First-principles data

According to DFT-r2SCAN, Hf₂Ta₅Ga (space group P4/mmm) has an average volume per atom of 18.6 Å³ per atom.
At the DFT-r2SCAN level, ZrPdAs (space group Pnma) shows an average volume per atom of 17.2 Å³ per atom. Experimentally, ZrPdAs (Pmmn) has a volume of 16.72 Å³/atom (diffraction).
According to DFT-r2SCAN, Ti₃Te (space group Pm-3m) has an average volume per atom of 17.7 Å³ per atom.
According to DFT-r2SCAN, PdAuBe (space group P4/mmm) has an average volume per atom of 13.3 Å³ per atom.